Compound; Symmetry; System; Theory; Remark; Result; experimental value
orthorhombic ordered Ge0.375Sn0.625; Fmm2; -; r2SCAN; -; volume 30.4 Å³/atom; -
tetragonal Na2TlPSe4; I-42m; in the unit cell of Na2TlPS4; r2SCAN; -; mean electron effective mass 1.22 m_e; -
hexagonal SrLa2Cu3Ag3; P-62m; +0.8% uniaxial strain parallel to [11-20]; PET-MAD-S 1.6 (machine-learned potential); -; volume 23.1 Å³/atom; -
rhombohedral MgMn2C; R3m; -; RPA@PBEsol; doubtful: it includes the strain energy of another functional's geometry; formation energy 0.01 eV/atom; -
rhombohedral titanium nitride bromide; R-3m; -; rev-vdW-DF2; -; hole mass (harmonic mean over directions) 1.040 m_e; -
C11b molybdenum digermanide; -; -1.5% uniaxial strain parallel to [100]; PET-OMat-S (machine-learned potential); -; volume 15.3 Å³/atom; unstrained MoGe2 (Pnma): volume = 15.65 Å³/atom (diffraction)
rhombohedral LaCr4Se8; R-3m; ferromagnetically ordered; HSE06; -; net magnetic moment 0.86 μB/atom; -
rhombohedral KSmSe2; R-3m; -; v2-sregTM; -; "density of states within about 0.2 eV of the Fermi level 1.058 states/eV per atom; mean Fermi velocity 0.638 10⁵ m/s; spin polarisation near the Fermi level 99.98 %; largest spin moment on one atom 5.072 μB"; -
trigonal PbGeTeO6; P312; -; MACE-MPA-0 (machine-learned potential); -; volume 14.3 Å³/atom; -
rhombohedral ordered In0.5Ga1.5NAs; R3m; under 8 GPa pressure; r2SCAN; doubtful: the cell's symmetry or starting geometry may have kept it from a lower structure; change in volume -7.275 %; -
monoclinic ordered CBr0.5Cl0.5; C2/c; -; r²SCAN+D3(BJ); -; hole mass (harmonic mean over directions) 2.197 m_e; -
orthorhombic Cr4RuIr4; Imm2; -; MACE-MPA-0 (machine-learned potential); -; lowest optical phonon at the zone centre (negative if imaginary) 85.89 cm⁻¹; -
trigonal discandium carbide; P-3m1; under 16 GPa pressure; PBEsol; doubtful: two programs disagree under PBEsol; extinction coefficient at 589 nm 1.955; -
monoclinic ordered Sn0.2Ge0.8Se; C2/m; -; SCAN; doubtful: it includes the strain energy of another functional's geometry; formation energy -0.21 eV/atom; -
rhombohedral NbMoS4; R3m; under 1.5 GPa pressure; OFR2; doubtful: the average over energy may be far from the value at the Fermi level itself, and can even change the other way; density of states within about 0.2 eV of the Fermi level 0.448 states/eV per atom; -
tetragonal Sr2ZrPbO6; I4/m; -; PBEsol; -; mean electron effective mass 0.39 m_e; -
rhombohedral MoPt3; R-3m; -; PBEsol+DMFT; -; computed band gap 0.00 eV; -
rhombohedral CsIBr6; R-3; -; r2SCAN; -; "hole mass (harmonic mean over directions) 3.086 m_e; median energy of the optical transitions 3.407 eV"; -
monoclinic Pt4CuAl3; P2/m; in the unit cell of Ag4CuAl3; PBEsol; -; elastic Debye temperature 254.3 K; -
orthorhombic TiIr2; Pnma; -; HSE06; without LO-TO splitting; highest zone-center phonon frequency 285 cm-1; -
tetragonal CuIn3As2Se2; P-4m2; -; r2SCAN; -; "shear modulus (Hill average) 25.22 GPa; Young's modulus (Hill average) 66.02 GPa; elastic constant C11 99.70 GPa; elastic constant C12 27.93 GPa; elastic constant C13 46.83 GPa; elastic constant C33 75.99 GPa"; -
Na4SrAs2; R-3m; -; PET-MAD-S 1.6 (machine-learned potential); without LO-TO splitting; highest zone-center phonon frequency 232 cm-1; -
tetragonal Rh4Zn3Sn; I4/mmm; -; HSE06; doubtful: it includes the strain energy of another functional's geometry; formation energy -0.68 eV/atom; -
SrCoIn; Pnma; -; LDA; -; volume 21.2 Å³/atom; -